DFT results

formula, symmetry, case, functional, result, experiment
WSeTe, P63mc, -, MACE-MPA-0+D3(BJ) (machine-learned potential), lowest optical phonon at the zone centre (negative if imaginary) 20.08 cm⁻¹, -
dhcp aluminum, -, -, GGA-PBE, lowest optical phonon at the zone centre (negative if imaginary) 79.05 cm⁻¹, -
GeSi2, No. 44, -, GFN1-xTB (tight binding), lowest optical phonon at the zone centre (negative if imaginary) 86.35 cm⁻¹, -
Fe4Na4PAs3, No. 25, -, PET-OMat-S (machine-learned potential), lowest optical phonon at the zone centre (negative if imaginary) 92.87 cm⁻¹, -
ε-FeSi, P213, at 8 GPa, r²SCAN, lowest optical phonon at the zone centre (negative if imaginary) 240.2 cm⁻¹, -
B32 lithium aluminide, -, "+1.5% biaxial strain in the (001) plane, other dimensions held", GGA-PBEsol, lowest optical phonon at the zone centre (negative if imaginary) 258.8 cm⁻¹, -
cubic perovskite barium zirconate, -, "+2% biaxial strain in the (111) plane, other dimensions held", GGA-PBE, lowest optical phonon at the zone centre (negative if imaginary) 56.53 cm⁻¹; mean electronic relative permittivity 4.883; long-wavelength refractive index (mean over directions) 2.210; birefringence (extraordinary less ordinary index) -0.015, unstrained BaZrO3 (Pm-3m): electronic permittivity 4
Ag2BaSe2, No. 139, -2% biaxial strain in the (001) plane, SevenNet-0 (machine-learned potential), lowest optical phonon at the zone centre (negative if imaginary) 42.89 cm⁻¹, -
tungsten phosphide, No. 187, -, PET-OMAD-S (machine-learned potential), lowest optical phonon at the zone centre (negative if imaginary) 396.0 cm⁻¹, -
Zr2N2O, I4/mmm, at 3 GPa, PET-MAD-S 1.6 (machine-learned potential), lowest optical phonon at the zone centre (negative if imaginary) 143.5 cm⁻¹, -
ZnPbSSe, No. 123, -, PET-OMat-S (machine-learned potential), lowest optical phonon at the zone centre (negative if imaginary) -139.2 cm⁻¹, -
3R-gallium selenide, -, +3% biaxial strain in the (0001) plane, r2SCAN+D3(BJ)-ATM, lowest optical phonon at the zone centre (negative if imaginary) 59.07 cm⁻¹, -
Ga2TeSe, P-6m2, -, PBE+D3(BJ), lowest optical phonon at the zone centre (negative if imaginary) 18.96 cm⁻¹, -
GaAlB2As4, No. 111, -, WC, lowest optical phonon at the zone centre (negative if imaginary) 102.5 cm⁻¹, -
Ni2GeSi, No. 11, -, MACE-MPA-0 (machine-learned potential), lowest optical phonon at the zone centre (negative if imaginary) 121.7 cm⁻¹, -
Al3P2As, P3m1, +1.5% biaxial strain in the (10-10) plane, GFN1-xTB (tight binding), lowest optical phonon at the zone centre (negative if imaginary) 61.17 cm⁻¹, -
PbZnI4, R-3m, -, PBE+D3(BJ), lowest optical phonon at the zone centre (negative if imaginary) 15.87 cm⁻¹, -
SnSSe, No. 12, -, DFT-LDA, lowest optical phonon at the zone centre (negative if imaginary) 64.64 cm⁻¹, -
rock-salt TiN, Fm-3m, +0.75% biaxial strain in the (001) plane, MEAM (force field), lowest optical phonon at the zone centre (negative if imaginary) 436.7 cm⁻¹, -
SnO2, P6222, -, GGA-PBE, lowest optical phonon at the zone centre (negative if imaginary) -90.25 cm⁻¹; mean electronic relative permittivity 3.117, SnO2 (P42/mnm): electronic permittivity 4.05 (average over crystal directions)
Zn2MgO3, No. 44, -, GGA-PBEsol, lowest optical phonon at the zone centre (negative if imaginary) 119.8 cm⁻¹; mean electronic relative permittivity 4.163; long-wavelength refractive index (mean over directions) 2.040, -
ZnRbCO3F, No. 187, -, SevenNet-l3i5 (machine-learned potential), lowest optical phonon at the zone centre (negative if imaginary) -315.9 cm⁻¹, -
hexagonal close-packed rhenium, -, +2% biaxial strain in the (11-20) plane, PET-OMat-S (machine-learned potential), lowest optical phonon at the zone centre (negative if imaginary) 83.76 cm⁻¹, -
SnSrTi2O6, P4/mmm, -, GGA-PBE, lowest optical phonon at the zone centre (negative if imaginary) -172.9 cm⁻¹; mean electronic relative permittivity 7.585; long-wavelength refractive index (mean over directions) 2.754, -
CoNiSi4, P4/mmm, -, PET-OMat-S (machine-learned potential), lowest optical phonon at the zone centre (negative if imaginary) 160.6 cm⁻¹, -
GaInN2, No. 115, -, GFN1-xTB (tight binding), lowest optical phonon at the zone centre (negative if imaginary) 103.0 cm⁻¹, -
B2Al2N3P, No. 25, -, DFT-LDA, lowest optical phonon at the zone centre (negative if imaginary) 86.84 cm⁻¹, -
PbGe3, No. 12, -, PET-OMat-S (machine-learned potential), lowest optical phonon at the zone centre (negative if imaginary) 24.33 cm⁻¹, -
AlGa2PAs2, No. 119, -, optB88-vdW, lowest optical phonon at the zone centre (negative if imaginary) 100.8 cm⁻¹, -
In4AgNi, No. 97, -, GGA-PBE, lowest optical phonon at the zone centre (negative if imaginary) 51.60 cm⁻¹, -
InScN2, No. 166, -1.5% uniaxial strain along [0001], MACE-MPA-0 (machine-learned potential), lowest optical phonon at the zone centre (negative if imaginary) 99.76 cm⁻¹, -
Sn4Fe7, No. 187, -, PET-OMat-S (machine-learned potential), lowest optical phonon at the zone centre (negative if imaginary) -91.41 cm⁻¹, -